Relaxed structures from a DFT study of Cr on Mo's site in MoS2 (R3m)

They can include metastable forms and reference structures, such as a clean host or a free molecule. Learned potentials proposed many of the starting structures, and made any amorphous part.

A periodic cell (CrMo15S32), relaxed in DD-RSH-CAM:
48
Lattice="6.3508 -3.6667 -6.1949 0 7.3333 -6.1949 6.3508 3.6667 6.1949" pbc="T T T"
S 3.184 3.663 -7.75
S 9.517 3.663 -7.75
S 6.351 -1.843 -7.723
S 4.763 0.926 -7.749
S 7.938 0.926 -7.749
S 6.35 3.666 -7.742
S 1.577 6.424 -7.724
S 11.126 6.424 -7.724
Mo 6.352 1.833 -6.211
Mo 4.766 4.582 -6.211
Mo 7.937 4.582 -6.211
S 6.352 -1.846 -4.699
S 4.763 0.925 -4.672
S 7.94 0.926 -4.672
S 3.184 3.662 -4.672
S 6.351 3.666 -4.677
S 9.519 3.662 -4.672
S 1.577 6.424 -4.699
S 4.772 6.411 -4.669
S 7.931 6.411 -4.67
S 11.126 6.424 -4.699
S 4.772 -0.922 -1.558
S 7.93 -0.922 -1.558
S 6.351 1.832 -1.551
S 4.764 4.582 -1.55
S 7.938 4.582 -1.55
S 3.171 1.834 -1.548
S 9.53 1.835 -1.548
S 6.351 7.337 -1.548
Mo 3.204 -0.009 -0.017
Mo 6.352 -0.005 -0.017
Mo 9.5 -0.009 -0.017
Mo 4.765 2.747 -0.017
Mo 7.939 2.747 -0.016
Mo 1.595 2.771 -0.016
Mo 11.108 2.771 -0.016
Mo 3.175 5.5 -0.017
Mo 6.352 5.498 -0.017
Mo 9.528 5.5 -0.017
Mo 4.746 8.234 -0.017
Mo 7.958 8.234 -0.017
S 3.174 1.834 1.517
S 6.351 1.831 1.518
S 9.529 1.834 1.516
S 4.765 4.582 1.518
S 7.938 4.582 1.518
S 6.351 7.337 1.515
Cr 6.352 3.665 6.178
